Calculated properties

- intermetallic Zr2V2WRe (C2/m): WC mean density of states in a window of roughly ±0.2 eV centred on EF 0.806 states/eV per atom
- intermetallic NbNiAl2 (I-4m2): r2SCAN atomic volume 14.6 Å3/atom
- D019 Ti3Sn (P63/mmc): PBE mean density of states in a window of roughly ±0.2 eV centred on EF 1.029 states/eV per atom
- BiSbN2Cl2 (Cmmm): WC (remark: doubtful) mean density of states in a window of roughly ±0.2 eV centred on EF 0.282 states/eV per atom
- B3NPAs (Cm): MACE-MPA-0 (machine-learned potential) atomic volume 10.6 Å3/atom
- BaTaO3 (barium tantalum oxide) (Pm-3m): PBE calculated density 8.656 g/cm^3, avg. NN distance rNN 2.234 angstrom, lattice parameter a 4.126 angstrom, ⟨d⟩ from the Ta site to its 6 NNs 2.063 angstrom
- VMoSi (vanadium molybdenum silicide) (P-62m), external pressure of 3 GPa: PBE mean density of states in a window of roughly ±0.2 eV centred on EF 0.494 states/eV per atom
- Au (Fm-3m), uniaxial strain ε = -1.6% along [001]: PBEsol calculated density 19.25 g/cm^3, avg. NN distance rNN 2.875 angstrom, distance from gold to the closest atom in its first coordination shell 2.875 angstrom, maximum distance from Au to its first-shell neighbors 2.909 angstrom, mean ε_trans 0.770 % [expt.: unstrained Au (ccp, Fm-3m): density 19.32 g/cm³ (293 K)]
- AlB4P5 (Fmm2): PBE+D3(BJ) (remark: doubtful: the gap is so narrow that the bands may be inverted) electron band mass 0.46 m_0
- RuPtGeSi (P21): PET-OMat-S (machine-learned potential) (remark: without LO-TO splitting) maximum zone-center phonon frequency (no LO-TO splitting) 296 1/cm
- Te2TiO6 (P21/c): rSCAN calculated smallest direct gap 3.325 eV
- WMoS4 (tungsten molybdenum sulfide) (P-6m2), uniaxial strain ε = +2% along [11-20]: PBE0 calculated smallest direct gap 2.760 eV [expt.: unstrained WMoS4 (alloy, P63/mmc): smallest direct gap 1.85 eV (photoluminescence)]
- Sr4CoNbO8 (strontium cobalt niobium oxide) (Cmmm): r2SCAN largest local magnetic moment (spin contribution) 0.000 μB
- Ba3WS6 (barium tungsten sulfide) (Fm-3m), external pressure of 1.5 GPa: PBEsol atomic volume 27.3 Å3/atom
- Cd3Mg3S4Se2 (P3m1): PET-OMAD-S (machine-learned potential) elastic modulus C44 13.80 GPa
- In2GaAlP4 (indium gallium aluminum phosphide) (Cm), ε_biax = -3% in the (001) plane, all other strains zero: PBEsol static dielectric constant κ 12.1